Simulation summary

| Compound | Symmetry | Case | Theory | Volume [Å³ per atom] | lab value |
|---|---|---|---|---|---|
| LaGeGa | I-4m2 | - | MACE-MPA-0 (machine-learned potential) | 23.6 | - |
| θ-alumina | - | - | DFT-PBE | 9.6 | volume = 9.37 Å³/atom (diffraction) |
| δ-molybdenum mononitride | #186 | under biaxial strain of +1.5% in the (0001) plane | PET-OMat-S (machine-learned potential) | 10.3 | unstrained MoN (P63mc): volume = 10.01 Å³/atom (diffraction) |
| In2Pb2O5 | #46 | - | DFT-r2SCAN | 16.3 | - |